compound & symmetry & case & method & remark & energy of formation [eV per atom] & experiment \\
\hline
tetradymite-type Sb2SeTe2 & R-3m & - & DFT-LDA & - & -0.20 & - \\
As1 In3 P1 Sb1 & Imm2, #44 & - & MACE-MPA-0 (machine-learned potential) & - & -0.18 & - \\
Hg1 Mg1 S2 & P-4m2, #115 & - & DFT-LDA & - & -0.84 & - \\
La1 Li1 O6 Sn2 & P4/mmm, #123 & - & DFT (PBE) & - & -2.00 & - \\
B1 P1 & P-6m2, #187 & starting from the WC-type structure & r2SCAN+rVV10 & - & 0.95 & B1 P1 (F-43m): formation enthalpy = -0.598 eV per atom (give or take 0.024, from β-rhombohedral boron and white phosphorus, at 298 K, by fluorine combustion calorimetry) \\
delafossite CuAlO2 & R-3m, #166 & - & SevenNet-l3i5 (machine-learned potential) & - & -2.08 & - \\
Al2 Ga1 In1 N4 & P-42m, #111 & - & DFT (PBEsol) & - & -0.98 & - \\
SnCdSeTe & P4/mmm & - & DFT (PBEsol) & - & -0.32 & - \\
Al4 Cu2 Ni3 Pt1 & P3m1, #156 & - & PW91 & doubtful: it includes the strain energy of another functional's geometry & -0.45 & - \\
Al2 As3 Ga3 P2 & R3m, #160 & - & DFT-LDA & - & -0.44 & - \\
Hf1 N4 Nb2 Ta1 & P3m1, #156 & - & DFT (PBEsol) & - & -1.42 & - \\
c-HfO2 & - & - & DFT (PBE) & - & -3.39 & HfO2 (monoclinic, P21/c): formation enthalpy = -1144.7 kJ/mol (298 K) \\
Al6 Cu2 Ru1 & I4/mmm, #139 & - & DFT (PBEsol) & - & -0.21 & - \\
La4Mn3FeSi4 & Pmm2 & - & PET-OMat-S (machine-learned potential) & - & -0.53 & - \\
CaCd2PSb & P3m1 & - & DFT-LDA & doubtful: it includes the strain energy of another functional's geometry & -0.50 & - \\
Bi1 Nb1 Te4 & P-6m2, #187 & - & DFT-LDA & - & -0.14 & - \\
Ge3 S1 Te2 & P-3m1, #164 & - & PET-OMAD-S (machine-learned potential) & - & -0.13 & - \\
Co1 O6 Zn5 & P3m1, #156 & - & DFT-LDA & doubtful: it includes the strain energy of another functional's geometry & -1.51 & - \\
C3 Ge2 Si5 & R3m, #160 & - & PET-OMat-S (machine-learned potential) & - & 0.15 & - \\
VSi6C7 & R3m & - & DFT (PBE) & - & -0.09 & - \\
Cd1 Cu3 O4 & Pm, #6 & - & DFT (PBE) & - & -0.51 & - \\
MgZnGe2O6 & R3 & - & DFT (r2SCAN) & doubtful: it includes the strain energy of another functional's geometry & -2.05 & - \\
As1 Ga3 In1 P3 & Amm2, #38 & - & MACE-MPA-0 (machine-learned potential) & - & -0.36 & - \\
Hf1 Ir1 O8 Ru2 & Pmmm, #47 & - & DFT (PBEsol) & doubtful: it includes the strain energy of another functional's geometry & -1.59 & - \\